Calculated properties

KHgBrCl (I4/mmm) by r2SCAN+rVV10 → average volume per atom 29 Å³ per atom
CaO13Si3Tb4 (P63) by DFT (r2SCAN) → average volume per atom 12 Å³ per atom
LuS2Th (R-3m) by DFT (r2SCAN) → average volume per atom 21 Å³ per atom
NbRe2Si (Fm-3m) by DFT (r2SCAN) → average volume per atom 15 Å³ per atom
Ga3HSe3Si2 (P-3m1) by r2SCAN+rVV10 → average volume per atom 22 Å³ per atom
AlAsIn2Te3 (Pm) by DFT-PBE → average volume per atom 34 Å³ per atom
BaCsSb (P63/mmc) by r2SCAN+rVV10 → average volume per atom 41 Å³ per atom
Al2Te6Zn3 (R3) by r2SCAN+rVV10 → average volume per atom 30 Å³ per atom
Ti3O (P-31m) by DFT (r2SCAN) → average volume per atom 14 Å³ per atom [experimental value: Ti3O (P-31c): volume 13.72 Å³/atom (diffraction)]
Ca2HP2Ti2 (I4/mmm) by r2SCAN+rVV10 → average volume per atom 17 Å³ per atom
Mo3Zr (Pm-3n) by r2SCAN+rVV10 → average volume per atom 17 Å³ per atom
C3I9Y8 (C2/m) by r2SCAN+rVV10 → average volume per atom 29 Å³ per atom
Ag2INa2 (R-3m) by r2SCAN+rVV10 → average volume per atom 27 Å³ per atom
AlAsF6 (R-3) by DFT (r2SCAN) → average volume per atom 12 Å³ per atom
Au2S (aurous sulfide) (Pn-3m) by hybrid DFT (HSE06) → average volume per atom 25 Å³ per atom [experimental value: volume 21.09 Å³/atom (diffraction)]
Br2NbS2 (P-1) by r2SCAN+D4 → average volume per atom 25 Å³ per atom
cubic BAs (F-43m) by DFT (r2SCAN) → average volume per atom 14 Å³ per atom [experimental value: volume 13.63 Å³/atom (diffraction)]
As3La4Te (R-3m) by DFT (r2SCAN) → average volume per atom 31 Å³ per atom
OsThZn (Imma) by r2SCAN+rVV10 → average volume per atom 19 Å³ per atom
TiSb (titanium monoantimonide) (P6/mmm) by DFT (r2SCAN) → average volume per atom 22 Å³ per atom [experimental value: TiSb (P63/mmc): volume 22.91 Å³/atom (diffraction)]
LiPd3H2 (Cmmm) by DFT (r2SCAN) → average volume per atom 11 Å³ per atom
CsCuS (Cmcm) by r2SCAN+rVV10 → average volume per atom 31 Å³ per atom
AcNaO6Ti2 (Amm2) by DFT (r2SCAN) → average volume per atom 12 Å³ per atom
Cs2STe2Zr (Cmc21) by r2SCAN+rVV10 → average volume per atom 40 Å³ per atom